Compound & Space group & Case & Theory & Remark & Result & observed \\
\hline
PbBe$_3$O$_4$ & P$\bar{6}$2c, No. 190 & - & DFT-r2SCAN & - & volume 10 Å³ per atom & - \\
LiY$_2$AsO$_6$ & P2$_1$/c, No. 14 & - & DFT-r2SCAN & - & calculated band gap 5.2 eV & - \\
Rb$_2$CaSiO$_4$ & I$\bar{4}$, No. 82 & - & DFT-HSE06 & - & calculated band gap 5.0 eV & - \\
Y2Te3 & Ia-3 & - & r2SCAN+rVV10 & - & shear modulus 17 GPa; Young's modulus 44 GPa & - \\
MoIr$_2$ & Pnma, No. 62 & vacancy: Ir1 & r2SCAN, with the LDA for the positron & - & positron lifetime in the perfect crystal 96 ps & - \\
ordered NaGa$_{0.5}$Al$_{0.5}$Se$_2$ (110) surface & I$\bar{4}$2m, No. 121 & - & DFT-r2SCAN & - & ionization energy 4.4 eV & - \\
SrTh$_2$Zr$_6$N$_9$ & C2/m, No. 12 & - & DFT-r2SCAN & - & density 8.34 g/cm³; energy above competing phases 56 meV/atom; cohesive energy 6.83 eV/atom; states at Fermi level 0.31 per eV per atom & - \\
MnN & I4/mmm, No. 139 & - & DFT-r2SCAN & - & largest atomic moment 3.36 μB; magnetisation 0.00 T; size of the spin polarisation at Fermi level 0.00 %; lead of parallel spins over the best other order -217 meV per magnetic atom & MnN (theta-MnN, tetragonally distorted NaCl type, I4/mmm): ordered moment 3.3 μB (for Mn, 300 K, neutron powder diffraction) \\
CdAs$_2$ (211) surface & I4$_1$22, No. 98 & - & DFT-r2SCAN & perhaps lowered by a distortion & surface energy 0.5 J/m² & - \\
cubic perovskite BaVO$_3$ & - & double counting: following, kelvin: 600 & r2SCAN+DMFT at 600 K & - & magnetic ions' share of the states at the poorer edge of the gap by DMFT, taken as 0 if there is no gap or a wide band sets it 0.00 % & - \\
Na$_2$Er$_2$Hg$_3$ & I4/mmm, No. 139 & - & r2SCAN+rVV10 & - & mean surface energy of the equilibrium shape 0.50 J/m²; share of the equilibrium shape on its main form of face 60 %; flatness of the equilibrium shape 3.19; elongation of the equilibrium shape 1; sphericity of the equilibrium shape 0.74; formation energy of a 5 nm particle -0.272 eV per atom & - \\
KNbTe2 & P63/mmc & - & r2SCAN+rVV10 & - & density 5.76 g/cm³; energy above competing phases 43 meV/atom; cohesive energy 3.96 eV/atom & - \\
AgBiS$_2$ & P$\bar{3}$m1, No. 164 & no spin & r2SCAN+rVV10 & - & formation energy -0.3 eV per atom & AgBiS2 (phase not stated): formation enthalpy -118.6 kJ/mol (298 K, EMF) \\
Sc$_{23}$SnSe$_{24}$S$_{24}$ & P1, No. 1 & - & DFT-HSE06 & - & calculated band gap 0.7 eV & - \\
GeSb3Te6 & P21/m & - & r2SCAN+rVV10 & - & formation energy -0.1 eV per atom & - \\
Pb$_2$InTe$_2$I (041) surface & Cmcm, No. 63 & - & r2SCAN+rVV10 & - & surface energy 0.3 J/m² & - \\